Simulation summary

GGA-PBEsol predicts that CdZnSe₂ (112̄0) (P3m1) (6.2 Å thick film) has a computed band gap E_g of 1.94 eV. In experiments on bulk CdZnSe2 (alloy, F-43m), the band gap is 2.1 eV (experimental value quoted from Adachi's 2009 compilation).

HSE gives a Ga_Si center in thortveitite-type Y₂Si₂O₇ (25% Ga-doped) a computed largest gap near E_F of 4.963 eV, a computed energy of the lowest unoccupied state relative to the highest occupied state of 1.115 eV, a net spin magnetic moment per cell of 1 μ_B and a largest single-site spin moment (m_max) of 0.630 μ_B.